Computed values

Within r²SCAN-L, a sheet of HfZrSe3Te (C2/m) (3 layers) is found to have an electron affinity of 5.08 eV.
Within r2SCAN, the (11$\bar{2}$0) surface of W$_{2}$MoCrN$_{4}$ (P$\bar{6}$m2, no. 187) (7.0 Å slab) is found to have an E$_{vac}$ − E$_{F}$ of 4.45 eV.
BaCu$_{4}$As$_{2}$ (R$\bar{3}$m, no. 166) was studied in PET-OMAD-S (machine-learned potential), where its volume equals 17.4 Å^3/atom. As measured, BaCu4As2 (R-3m) has a volume of 18.09 Å³/atom (diffraction).
Within r²SCAN+rVV10, C at the N position in Ca$_{3}$GeN$_{3}$ (R$\bar{3}$, no. 148) (sublattice concentration 1/12) is found to have a net spin magnetization integrated over the cell of 0.926 μ_B and a maximum local spin moment of 0.218 μ_B.
MgAgSn (F$\bar{4}$3m, no. 216) was studied in PET-MAD-S 1.6 (machine-learned potential), where its G$_{Hill}$ equals 23.52 GPa, its Young's modulus E in the Hill approximation equals 62.46 GPa, its elastic constant C$_{11}$ equals 82.59 GPa, its elastic constant C$_{12}$ equals 49.57 GPa, its elastic constant C$_{44}$ equals 29.81 GPa and its ν$_{H}$ equals 0.328.
A two-dimensional (2D) nanosheet of matlockite-type bismuth(III) oxychloride (1-layer) was studied in r²SCAN+D3(BJ), where its ionization potential equals 7.71 eV.
The (100) surface of PdGeBi (C2/m, no. 12) (8.8 Å slab) was studied in r2SCAN, where its ⟨d$_{NN}$⟩ equals 2.614 angstrom, its z$_{max}$ − z$_{min}$ of the slab's atomic positions equals 6.353 angstrom and its minimum interatomic distance equals 2.506 angstrom.
Mn at the Mg position (site 1 of 2) in dimagnesium silicate (P$\bar{3}$m1, no. 164) (sublattice concentration 1/12) was studied in r2SCAN, where its unit-cell edge length a equals 5.969 angstrom, its c-axis length equals 4.775 angstrom, its average of the 6 shortest interatomic distances from the doping site equals 2.259 angstrom and its relative variation of the volume per atom equals 0.988 %.
Within sX-LDA, ScCuOS (P4/nmm, no. 129) is found to have a calculated VBM–CBM gap of 2.86 eV.
Within TASK, ordered Mg$_{0.5}$Hg$_{0.5}$I (P6$_{3}$/mmc, no. 194) is found to have a calculated widest DOS gap near the Fermi level E$_{F}$ of 5.348 eV and a calculated highest occupied to lowest unoccupied eigenvalue gap of 5.348 eV.
Within PBEsol, NbAuAl (P-6m2) is found to have a N(E) within ~0.4 eV of E$_{F}$ of 0.628 states/eV per atom.
Au$_{2}$Cu$_{3}$ (P4/m, no. 83) was studied in r2SCAN, where its unit-cell edge length a equals 6.201 angstrom and its c-axis length equals 3.632 angstrom.
Within LDA, CaHgBr$_{2}$ (R$\bar{3}$m, no. 166) (remark: doubtful: it relaxed to a cell whose proportions differ from the given one's by over 8%) is found to have a harmonic mean of the directional hole effective masses of 1.213 m0, an elastic constant C$_{11}$ of 25.40 GPa, an elastic constant C$_{12}$ of 6.28 GPa, an elastic constant C$_{13}$ of 4.40 GPa and an elastic constant C$_{33}$ of 25.36 GPa.
A neutral Au antisite on the Cu site (next to 12 Cu) in AuCu$_{7}$ (Fm$\bar{3}$m, no. 225) (32-atom host supercell, Cu-rich regime) was studied in PBEsol, where its E$_{form}$ equals -0.41 eV.
The (110) surface of Ti2MoPd (Fm-3m) (8.8 Å film) was studied in r²SCAN+SOC, where its surface energy σ equals 2.34 J m-2.
Within r2SCAN, CsAuH$_{3}$ (I4/mmm, no. 139) is found to have a harmonic mean of the directional hole effective masses of 0.626 m0.